Simulation summary

DFT (PBEsol) predicts that InAl$_{2}$As$_{3}$ (P3m1) (remark: without LO-TO splitting) has a maximum zone-center phonon frequency (no LO-TO splitting) of 363 cm^-1.
PET-OMat-S (machine-learned potential) gives Rb$_{4}$MoS$_{4}$ (P$\bar{4}$3m) a frequency of the lowest Γ-point optical mode (negative values denote imaginary frequencies) of 37.20 cm^-1.
DFT (LDA) predicts that half-Heusler ScPtSb has a ρ$_{calc}$ of 9.736 g cm⁻³, an average nearest-neighbour interatomic distance of 2.716 Å, a lattice parameter along the a axis of 6.273 Å and an average of the 8 shortest interatomic distances from the Pt site of 2.716 Å. When it is measured, a = 6.312 Å (powder).
hybrid DFT (HSE06) gives InTlBi2 (P3m1) a computed energy gap of 0.0 eV.
PBE+D3(BJ) gives ordered Al$_{0.5}$Ga$_{0.5}$N (P3m1) a computed energy gap of 2.2 eV.
DFT (PBE) predicts that Y$_{3}$LaO$_{6}$ (R3) has a volume per atom of 15 Å³/atom.
PET-OMat-S (machine-learned potential) predicts that LiNi4Au2Cd (Pmmm) has a G$_{VRH}$ of 32.08 GPa and a VRH-averaged elastic modulus E of 87.96 GPa.
DFT (PBE) gives Zr$_{3}$CN$_{2}$ (P$\bar{3}$m1) (under uniaxial strain of +0.75% in the [1$\bar{1}$00] direction) a density of states within about 0.2 eV of the Fermi energy of 0.298 states/eV per atom.
HSE06@PBE predicts that SnGeSi2O8 (P2/m) has a computed energy gap of 4.0 eV.
MACE-MPA-0 (machine-learned potential) predicts that TiZr$_{2}$O$_{6}$ (Immm) (under an applied pressure of 6 GPa) (remark: without LO-TO splitting) has a maximum zone-center phonon frequency (no LO-TO splitting) of 651 cm^-1.
PET-OMat-S+D3(BJ) (machine-learned potential) gives BiCuSeO (P4/nmm) (at 16 GPa) (remark: without LO-TO splitting) a maximum zone-center phonon frequency (no LO-TO splitting) of 495 cm^-1.
DFT (PBE) gives ordered Pb$_{2}$SnS$_{2}$Te$_{0.5}$Se$_{0.5}$ (Amm2) (biaxial ε$_{∥}$ = +0.5%, (001) plane) a volume per atom of 30 Å³/atom.
DFT (PBEsol) predicts that bct tin (I4/mmm) has a C$_{44}$ of 24.03 GPa.
PET-OMat-S (machine-learned potential) predicts that MnCuB8 (C2/m) (remark: without LO-TO splitting) has a maximum zone-center phonon frequency (no LO-TO splitting) of 890 cm^-1.
r²SCAN+rVV10 gives HfMoS3Te (P3m1) a formation energy of -1.0 eV atom⁻¹.
DFT (PBEsol) gives double perovskite Ba$_{2}$CaTeO$_{6}$ a G$_{VRH}$ of 70.22 GPa, a VRH-averaged elastic modulus E of 175.3 GPa, a C$_{11}$ of 228.4 GPa, a C$_{12}$ of 59.79 GPa and a C$_{44}$ of 62.14 GPa.
PBE+D4 predicts that YbC$_{6}$ (P6$_{3}$/mmc) (biaxial ε$_{∥}$ = -2.25%, (0001) plane) has a density of states within about 0.4 eV of the Fermi energy of 0.196 states/eV per atom, a ΔE vs. the undeformed cell of 28.94 meV/atom and a direction-averaged in-plane stress σ$_{ip}$ (positive for tension) of -21.00 GPa.
DFT (PBE) gives ordered Mg$_{0.25}$Hg$_{0.75}$S$_{0.75}$Se$_{0.25}$ (Pm) a volume per atom of 27 Å³/atom.
HSE03 predicts that fluorite-type MgF2 (Fm-3m) has a computed smallest direct gap of 8.992 eV. In the lab, MgF2 (P42/mnm) shows a band gap of 12.0 eV.
PET-MAD-S 1.6 (machine-learned potential) gives GaBP$_{2}$ (P3m1) (under uniaxial strain of -2% in the [0001] direction) a frequency of the lowest Γ-point optical mode (negative values denote imaginary frequencies) of 131.2 cm^-1.
DFT (LDA) gives ZrGe$_{2}$SiSe$_{8}$ (Imm2) (under an applied pressure of 4 GPa) a computed energy gap of 0.0 eV.
PET-OMat-S (machine-learned potential) gives K2SnCl6 (P21/c) (+2.4% biaxial strain in the (010) plane) a volume per atom of 32 Å³/atom. In experiments on unstrained K2SnCl6 (P4/mnc), the volume is 27.61 Å³/atom (diffraction).
DFT (PBE) gives ordered PtGe$_{0.5}$Si$_{0.5}$ (Pmc2$_{1}$) (biaxial ε$_{∥}$ = -0.75%, (001) plane) a lattice parameter along the a axis of 3.659 Å, a unit-cell edge length b of 6.068 Å, a c-axis lattice parameter of 5.785 Å, a ρ$_{calc}$ of 12.69 g cm⁻³, an average nearest-neighbour interatomic distance of 2.454 Å and a shortest bond length from Pt to its first coordination sphere of 2.417 Å.
GFN1-xTB (tight binding) gives InGa4AlAs6 (P3m1) (remark: without LO-TO splitting) a maximum zone-center phonon frequency (no LO-TO splitting) of 338 cm^-1.
PW91 predicts that CsCl-type PdCu has a volume per atom of 14 Å³/atom. When PdCu (Pm-3m) is measured, the volume is 13.34 Å³/atom (diffraction).
DFT (LDA) gives CaZrCo$_{5}$Ni$_{5}$ (Cmm2) a net magnetic moment μ of 0.7 Bohr magnetons per atom.
DFT (PBE) gives silver nitrate (R3m) (lattice fixed to that of KNO$_{3}$) an average nearest-neighbour interatomic distance of 1.578 Å and an average of the 9 shortest interatomic distances from the Ag site of 2.928 Å.
DFT (PBEsol) predicts that ordered In$_{0.25}$Ga$_{0.25}$Al$_{0.5}$N (Cm) has a lattice parameter along the a axis of 11.88 Å, a unit-cell edge length b of 3.226 Å, a c-axis lattice parameter of 5.605 Å, a ρ$_{calc}$ of 5.154 g cm⁻³, an average nearest-neighbour interatomic distance of 1.928 Å and a cell angle beta (conventional cell) of 117.9 degrees.
DFT (PBEsol) predicts that TlAlTi$_{2}$S$_{6}$ (Pmm2) has a formation energy of -0.9 eV atom⁻¹.
DFT (r2SCAN) gives ordered Si$_{0.5}$Sn$_{0.5}$ (P6$_{3}$mc) (P63mc (form 1) before relaxation) (remark: doubtful: it includes the strain energy of another functional's geometry) a formation energy of 0.2 eV atom⁻¹.
PBE+D3(BJ) gives CdSnO$_{2}$ (Imma) a formation energy of -1.1 eV atom⁻¹.
PET-OMat-S (machine-learned potential) predicts that Mo$_{4}$AlSe$_{8}$ (R3m) (remark: doubtful) has a Debye temperature derived from elastic moduli of 307.0 K.